Simulation summary

crystal  space group  system  functional  remark  highest zone-center phonon [cm-1]  expt.
MgPbF6  R-3  -  r2SCAN  without LO-TO splitting  565  -
YTeBr  No. 59  under biaxial strain of +2% in the (001) plane  LDA  without LO-TO splitting  195  -
Al$_2$GaFe$_3$  No. 123  -  HSE06  doubtful: it relaxed to a cell whose proportions differ from the given one's by over 8%; without LO-TO splitting  325  -
Ti3Co  Immm  -  r2SCAN  without LO-TO splitting  310  -
Mn2FeAl3  P4/mmm  -  SevenNet-0 (machine-learned potential)  without LO-TO splitting  297  -
IrRuSc$_2$  No. 123  -  HSE06  without LO-TO splitting  346  -
zincblende Si$_{0.5}$Ge$_{0.5}$  -  ε_[001] = +3.6%, uniaxial  LDA  without LO-TO splitting  406  Si0.5Ge0.5 (diamond-type random alloy, Fd-3m): highest zone-centre phonon 490 cm⁻¹ (film, 300 K, Raman scattering)
Au2InAlS2Se2  C2  -3% biaxial strain in the (010) plane, other dimensions held  PBEsol  without LO-TO splitting  471  -